crystal	space group	method	result	experiment
NaLi₃I₄	Pm-3m	PBEsol	polycrystalline shear modulus in the Voigt-Reuss-Hill approximation 12.81 GPa; Young's modulus (Voigt–Reuss–Hill average) 31.91 GPa; highest phonon frequency at q = 0 for the cell used in the calculation 181.7 cm-1; energy relative to the composition-weighted average of NaI and LiI in their Fm-3m forms 21.46 meV/atom; Hill-averaged Poisson ratio 0.245; polycrystalline longitudinal sound velocity 3.032 km/s	-
SnO₂	P3₁21	MACE-MPA-0 (machine-learned potential)	polycrystalline shear modulus in the Voigt-Reuss-Hill approximation 4.45 GPa; Young's modulus (Voigt–Reuss–Hill average) 10.46 GPa; single-crystal elastic constant C11 15.88 GPa; single-crystal elastic constant C12 4.97 GPa; single-crystal elastic constant C13 -1.51 GPa; single-crystal elastic constant C33 14.00 GPa	SnO2 (P42/mnm): shear modulus = 101.8 GPa (single crystal, average of measured elastic constants), Young's modulus = 262 GPa (single crystal, Voigt-Reuss-Hill average of ultrasonic elastic constants)
ilmenite NaNbO₃	-	PET-OMat-S (machine-learned potential)	polycrystalline shear modulus in the Voigt-Reuss-Hill approximation 36.62 GPa; Young's modulus (Voigt–Reuss–Hill average) 94.40 GPa; single-crystal elastic constant C11 182.4 GPa; single-crystal elastic constant C12 87.90 GPa; single-crystal elastic constant C13 26.54 GPa; single-crystal elastic constant C33 91.25 GPa	-
Y2Al3As2	C2/m	PET-MAD-S 1.6 (machine-learned potential)	polycrystalline shear modulus in the Voigt-Reuss-Hill approximation 45.46 GPa; Young's modulus (Voigt–Reuss–Hill average) 113.8 GPa	-
Ge₂SiCN₄O₂	P1	SevenNet-l3i5 (machine-learned potential)	polycrystalline shear modulus in the Voigt-Reuss-Hill approximation 78.44 GPa; Young's modulus (Voigt–Reuss–Hill average) 188.9 GPa; highest phonon frequency at q = 0 for the cell used in the calculation 1012 cm-1; energy relative to the composition-weighted average of GeSiN₂O and GeCN₂O in their Cc forms 28.38 meV/atom	-
RuNiGeSi	P2₁	SevenNet-l3i5 (machine-learned potential)	polycrystalline shear modulus in the Voigt-Reuss-Hill approximation 53.57 GPa; Young's modulus (Voigt–Reuss–Hill average) 145.8 GPa; Hill-averaged Poisson ratio 0.361	-
zinc-blende GaP	F-43m	PBE+D4	polycrystalline shear modulus in the Voigt-Reuss-Hill approximation 53.65 GPa; Young's modulus (Voigt–Reuss–Hill average) 133.2 GPa; single-crystal elastic constant C11 135.5 GPa; single-crystal elastic constant C12 61.17 GPa; single-crystal elastic constant C44 68.65 GPa; Hill-averaged Poisson ratio 0.242	shear modulus = 55.3 GPa (isotropic average of measured elastic constants), Young's modulus = 140 GPa, C11 = 140.5 GPa (zinc blende, 300 K), C12 = 62.53 GPa (zincblende, single crystal, 300 K, n-type, 1-8e16 cm-3), C44 = 70.47 GPa (single crystal, 300 K), Poisson's ratio = 0.31 (single crystal)
HfZrTiN₃	Imm2	PET-MAD-S 1.6 (machine-learned potential)	polycrystalline shear modulus in the Voigt-Reuss-Hill approximation 136.3 GPa; Young's modulus (Voigt–Reuss–Hill average) 340.1 GPa	-
Bi₂InSbTe₃Se₃	Cm	PET-OMat-S+D3(BJ) (machine-learned potential)	polycrystalline shear modulus in the Voigt-Reuss-Hill approximation 17.11 GPa; Young's modulus (Voigt–Reuss–Hill average) 44.51 GPa; highest phonon frequency at q = 0 for the cell used in the calculation 172.5 cm-1; energy relative to the composition-weighted average of Bi₂InSbTe₆ and Bi₂InSbSe₆ in their Cm forms 5.538 meV/atom; Hill-averaged Poisson ratio 0.301; polycrystalline longitudinal sound velocity 2.901 km/s	-
BiRuO₃	R3c	SevenNet-l3i5 (machine-learned potential)	polycrystalline shear modulus in the Voigt-Reuss-Hill approximation 39.64 GPa; Young's modulus (Voigt–Reuss–Hill average) 108.6 GPa; single-crystal elastic constant C11 235.4 GPa; single-crystal elastic constant C12 165.5 GPa; single-crystal elastic constant C13 113.0 GPa; single-crystal elastic constant C33 124.9 GPa	-
GeS	R3m	rVV10	polycrystalline shear modulus in the Voigt-Reuss-Hill approximation 24.32 GPa; Young's modulus (Voigt–Reuss–Hill average) 60.96 GPa; single-crystal elastic constant C11 97.75 GPa; single-crystal elastic constant C12 31.93 GPa; single-crystal elastic constant C13 28.09 GPa; single-crystal elastic constant C33 39.48 GPa	-
HfZrMoW3	R3m	SevenNet-0 (machine-learned potential)	polycrystalline shear modulus in the Voigt-Reuss-Hill approximation 44.49 GPa; Young's modulus (Voigt–Reuss–Hill average) 124.7 GPa; highest phonon frequency at q = 0 for the cell used in the calculation 184.2 cm-1; energy relative to the composition-weighted average of HfZrW₄ and HfZrMo₄ in their F-43m forms -3.944 meV/atom; Hill-averaged Poisson ratio 0.402; polycrystalline longitudinal sound velocity 4.455 km/s	-
Fe₄Ni	C2/m	MEAM (force field)	polycrystalline shear modulus in the Voigt-Reuss-Hill approximation 73.32 GPa; Young's modulus (Voigt–Reuss–Hill average) 193.0 GPa	-
NaLiCl₂	P4/mmm	r2SCAN	polycrystalline shear modulus in the Voigt-Reuss-Hill approximation 20.55 GPa; Young's modulus (Voigt–Reuss–Hill average) 50.69 GPa; Hill-averaged Poisson ratio 0.234; polycrystalline longitudinal sound velocity 5.266 km/s; transverse sound velocity vt of the polycrystalline aggregate 3.105 km/s; elastic Debye temperature θD 379.6 K	-
In₈SbPAs₆	Cm	PET-MAD-S 1.6 (machine-learned potential)	polycrystalline shear modulus in the Voigt-Reuss-Hill approximation 23.67 GPa; Young's modulus (Voigt–Reuss–Hill average) 62.05 GPa; highest phonon frequency at q = 0 for the cell used in the calculation 292.9 cm-1; energy relative to the composition-weighted average of In₄PAs₃ and In₄SbAs₃ in their Cm forms 4.846 meV/atom; Hill-averaged Poisson ratio 0.311; estimated Vickers hardness (empirical correlation) 3.574 GPa	-
Pd4Se3O	I-42m	MACE-MPA-0 (machine-learned potential)	polycrystalline shear modulus in the Voigt-Reuss-Hill approximation 14.23 GPa; Young's modulus (Voigt–Reuss–Hill average) 40.14 GPa; highest phonon frequency at q = 0 for the cell used in the calculation 303.9 cm-1; energy relative to the composition-weighted average of PdO and PdSe in their P42/mmc forms 88.21 meV/atom; Hill-averaged Poisson ratio 0.411; polycrystalline longitudinal sound velocity 3.564 km/s	-
ScAlNb₂O₈	C222	MACE-MPA-0 (machine-learned potential)	polycrystalline shear modulus in the Voigt-Reuss-Hill approximation 46.06 GPa; Young's modulus (Voigt–Reuss–Hill average) 125.2 GPa; highest phonon frequency at q = 0 for the cell used in the calculation 854.5 cm-1; energy relative to the composition-weighted average of AlNbO₄ and ScNbO₄ in their I-4m2 forms 6.450 meV/atom; Hill-averaged Poisson ratio 0.359; polycrystalline longitudinal sound velocity 7.095 km/s	-
SnPb₂Ge₈Si₃	Cm	PET-OMat-S (machine-learned potential)	polycrystalline shear modulus in the Voigt-Reuss-Hill approximation 31.16 GPa; Young's modulus (Voigt–Reuss–Hill average) 77.39 GPa; highest phonon frequency at q = 0 for the cell used in the calculation 426.7 cm-1; energy relative to the composition-weighted average of Sn₃Ge₈Si₃ and Pb₃Ge₈Si₃ in their Cm forms 8.236 meV/atom	-
Ca₆N₂BiSb	Fm-3m	PET-OMAD-S+D3(BJ) (machine-learned potential)	polycrystalline shear modulus in the Voigt-Reuss-Hill approximation 59.02 GPa; Young's modulus (Voigt–Reuss–Hill average) 135.8 GPa; highest phonon frequency at q = 0 for the cell used in the calculation 459.0 cm-1; energy relative to the composition-weighted average of Ca₃NBi and Ca₃NSb in their Pm-3m forms 0.835 meV/atom; Hill-averaged Poisson ratio 0.151; polycrystalline longitudinal sound velocity 5.555 km/s	-
Pd₂Pt₂GeSi₃	Pm	PET-MAD-S 1.6 (machine-learned potential)	polycrystalline shear modulus in the Voigt-Reuss-Hill approximation 68.32 GPa; Young's modulus (Voigt–Reuss–Hill average) 178.8 GPa; highest phonon frequency at q = 0 for the cell used in the calculation 367.8 cm-1; energy relative to the composition-weighted average of Pt₄GeSi₃ and Pd₄GeSi₃ in their Pm forms -16.16 meV/atom; Hill-averaged Poisson ratio 0.309; polycrystalline longitudinal sound velocity 4.885 km/s	-
CdZrN2	R-3m	PET-MAD-S 1.6 (machine-learned potential)	polycrystalline shear modulus in the Voigt-Reuss-Hill approximation 80.56 GPa; Young's modulus (Voigt–Reuss–Hill average) 210.4 GPa; single-crystal elastic constant C11 375.8 GPa; single-crystal elastic constant C12 115.4 GPa; single-crystal elastic constant C13 95.73 GPa; single-crystal elastic constant C33 281.4 GPa	-
Hg₂TeS	P-4m2	PBEsol	polycrystalline shear modulus in the Voigt-Reuss-Hill approximation 11.73 GPa; Young's modulus (Voigt–Reuss–Hill average) 32.61 GPa; energy relative to the composition-weighted average of HgTe and HgS in their F-43m forms 31.09 meV/atom; Hill-averaged Poisson ratio 0.390; polycrystalline longitudinal sound velocity 2.885 km/s; transverse sound velocity vt of the polycrystalline aggregate 1.227 km/s	-
TiNbCN	P4/mmm	PET-OMat-S (machine-learned potential)	polycrystalline shear modulus in the Voigt-Reuss-Hill approximation 150.6 GPa; Young's modulus (Voigt–Reuss–Hill average) 381.8 GPa; single-crystal elastic constant C11 476.2 GPa; single-crystal elastic constant C12 209.5 GPa; single-crystal elastic constant C13 136.3 GPa; single-crystal elastic constant C33 548.1 GPa	TiNbCN (alloy, Fm-3m): Young's modulus = 460 GPa (sound velocity)
Fe2PtPd	Pmmm	PET-OMat-S (machine-learned potential)	polycrystalline shear modulus in the Voigt-Reuss-Hill approximation 124.1 GPa; Young's modulus (Voigt–Reuss–Hill average) 188.3 GPa; Hill-averaged Poisson ratio -0.241; polycrystalline longitudinal sound velocity 3.984 km/s; transverse sound velocity vt of the polycrystalline aggregate 3.079 km/s; elastic Debye temperature θD 415.3 K	-
Ti₂GeO₆	C2	SevenNet-l3i5+D3(BJ) (machine-learned potential)	polycrystalline shear modulus in the Voigt-Reuss-Hill approximation 12.33 GPa; Young's modulus (Voigt–Reuss–Hill average) 28.95 GPa; highest phonon frequency at q = 0 for the cell used in the calculation 939.8 cm-1; Hill-averaged Poisson ratio 0.174; polycrystalline longitudinal sound velocity 3.248 km/s; transverse sound velocity vt of the polycrystalline aggregate 2.040 km/s	-
CsKBa₄As₂Br₄	Imm2	PBE	polycrystalline shear modulus in the Voigt-Reuss-Hill approximation 9.64 GPa; Young's modulus (Voigt–Reuss–Hill average) 24.90 GPa; highest phonon frequency at q = 0 for the cell used in the calculation 156.2 cm-1; energy relative to the composition-weighted average of CsBa₂AsBr₂ and KBa₂AsBr₂ in their P-6m2 forms 2.839 meV/atom	-
NaCl-type CsI	-	PBEsol	polycrystalline shear modulus in the Voigt-Reuss-Hill approximation 4.48 GPa; Young's modulus (Voigt–Reuss–Hill average) 11.69 GPa; single-crystal elastic constant C11 25.00 GPa; single-crystal elastic constant C12 2.57 GPa; single-crystal elastic constant C44 2.15 GPa; Hill-averaged Poisson ratio 0.306	CsI (CsCl type, Pm-3m): Poisson's ratio = 0.26; CsI (cubic, Pm-3m): shear modulus = 7.1 GPa (293 K, polycrystal average from single-crystal data), Young's modulus = 18 GPa (polycrystal, 293 K)
Na3LiH8N4	C2	PET-OMAD-S (machine-learned potential)	polycrystalline shear modulus in the Voigt-Reuss-Hill approximation 5.61 GPa; Young's modulus (Voigt–Reuss–Hill average) 14.89 GPa; highest phonon frequency at q = 0 for the cell used in the calculation 3371 cm-1; Hill-averaged Poisson ratio 0.327; polycrystalline longitudinal sound velocity 3.975 km/s; transverse sound velocity vt of the polycrystalline aggregate 2.014 km/s	-
Ba2Mg4Pb3Sb	P-4m2	PET-OMat-S (machine-learned potential)	polycrystalline shear modulus in the Voigt-Reuss-Hill approximation 17.58 GPa; Young's modulus (Voigt–Reuss–Hill average) 44.82 GPa; highest phonon frequency at q = 0 for the cell used in the calculation 238.4 cm-1; Hill-averaged Poisson ratio 0.274; polycrystalline longitudinal sound velocity 3.078 km/s; transverse sound velocity vt of the polycrystalline aggregate 1.716 km/s	-
Ti3NiO6	R3	PBE	polycrystalline shear modulus in the Voigt-Reuss-Hill approximation 32.39 GPa; Young's modulus (Voigt–Reuss–Hill average) 91.97 GPa; single-crystal elastic constant C11 290.2 GPa; single-crystal elastic constant C12 169.3 GPa	-
wurtzite AlP	P63mc	revPBE	polycrystalline shear modulus in the Voigt-Reuss-Hill approximation 45.39 GPa; Young's modulus (Voigt–Reuss–Hill average) 114.5 GPa; single-crystal elastic constant C11 146.4 GPa; single-crystal elastic constant C12 53.37 GPa; single-crystal elastic constant C13 38.77 GPa; single-crystal elastic constant C33 164.1 GPa	-
Ga2CO	R3m	SevenNet-l3i5 (machine-learned potential)	polycrystalline shear modulus in the Voigt-Reuss-Hill approximation 58.12 GPa; Young's modulus (Voigt–Reuss–Hill average) 151.9 GPa; single-crystal elastic constant C11 270.1 GPa; single-crystal elastic constant C12 138.9 GPa; single-crystal elastic constant C13 62.79 GPa; single-crystal elastic constant C33 172.1 GPa	-